DFT results

- In4Cu4Se7S (space group Imm2), -3.6% uniaxial deformation along [010]: SG4 volume 23.3 Å³/atom
- NbSe3 (space group P-1), on the lattice of NbS3: r2SCAN+D3(BJ) (remark: doubtful) DOS within ~0.4 eV of EF 0.246 states/eV per atom
- Mg5Pd4Pt (space group P4/mmm), +3.38% shear strain between [100] and [001]: mBEEF (remark: doubtful) DOS within ~0.2 eV of EF 0.233 states/eV per atom
- MoWSi4C6 (space group P3m1): r²SCAN volume 11.2 Å³/atom
- Ni3Co4Pt (space group Pmm2): SevenNet-0 (machine-learned potential) volume 11.6 Å³/atom
- NbRu4Al3 (space group P4/mmm): PET-OMAD-S (machine-learned potential) formation energy per atom -0.66 eV/atom
- SnBa4 (space group I4/m): r²SCAN volume 54.8 Å³/atom
- Cu2YLaO4 (space group P-3m1): HSE formation energy per atom -2.50 eV/atom
- Cu5Ag2 (space group I4/mmm), I4/mmm before relaxation: HSE computed energy band gap 0.00 eV
- Sn2Co2Cu (space group Pmma): GGA-PBEsol DOS within ~0.2 eV of EF 0.665 states/eV per atom, DOS spin polarization near EF -17.68 %, largest local spin magnetic moment μ_spin 0.360 μ_B
- InScTe3 (space group Cmc21), -4.5% uniaxial deformation along [100]: rev-vdW-DF2 (remark: doubtful: the gap is so narrow that the bands may be crossed or inverted) computed smallest valence-to-conduction band gap at the same k-point 0.277 eV
- BeMg5S3Se3 (space group P3m1): PET-MAD-S 1.6 (machine-learned potential) arithmetic mean of the Voigt and Reuss shear moduli 19.63 GPa, Hill-averaged Young's modulus 52.59 GPa, C11 81.48 GPa, C12 41.23 GPa, C13 37.87 GPa, C33 95.52 GPa
- InAg2Gd (space group P4/mmm), P4/mmm ordered phase, 67% dissimilar pairs: r²SCAN computed energy band gap 0.00 eV
- In2ZnLi (space group R-3m): r²SCAN (remark: doubtful) Fermi velocity averaged over the Fermi surface 9.193 10⁵ m/s
- SnPb3SeTe2S (space group C2): HSE formation energy per atom -0.44 eV/atom
- V2WZrC4 (space group C2/m): r2SCAN+D3(BJ) formation energy per atom -0.49 eV/atom
- Al5CsS8 (space group C2/m): MACE-MPA-0 (machine-learned potential) formation energy per atom -1.10 eV/atom
- C12H12S4 (space group P21/c), at 6 GPa: HSE06+D3(BJ) computed energy band gap 1.75 eV
- Sr6As3P (space group Cm): PET-OMAD-S (machine-learned potential) formation energy per atom -1.10 eV/atom
- AgSbS2 (space group Pma2): rev-vdW-DF2 reflectance R at λ = 589 nm 55.98 %, extinction coefficient at 589 nm 3.311, n at 193 nm 1.299, extinction coefficient at 193 nm 1.773
- GaFeCr2N (space group P4/mmm), under biaxial strain of +2.4% in the (001) plane: HSE (remark: doubtful: the result may owe much to the strain of another method's geometry) DOS within ~0.2 eV of EF 0.205 states/eV per atom, DOS spin polarization near EF -27.53 %
- AuScSrSe3 (space group P21/m): PET-OMAD-S (machine-learned potential) volume 23.3 Å³/atom
- C6F4I2 (space group P21/c), pressurized to 2 GPa: PET-OMat-S+D3(BJ) (machine-learned potential) volume 15.7 Å³/atom [observed: C6F4I2 (P21/c) at ambient pressure: volume = 17.39 Å³/atom (180 K, diffraction)]
- SrPdP (space group P63/mmc): HSE (remark: doubtful: it includes the strain energy of another functional's geometry) formation energy per atom -1.10 eV/atom